Co at the Cu position in T′-La$_{2}$CuO$_{4}$ (1 in 5) was studied in r2SCAN, where its substitution energy equals -0.6 eV. BaLa$_{2}$ZnO$_{5}$ in #140 was studied in HSEsol, where its computed widest gap near the Fermi level equals 4.577 eV and its computed gap between filled and empty levels equals 4.577 eV. In the lab, BaLa2ZnO5 (I4/mcm) shows an optical gap of 4.7 eV (roughly, from a Tauc plot for an indirect gap, at an unstated temperature, by diffuse reflectance, on a powder).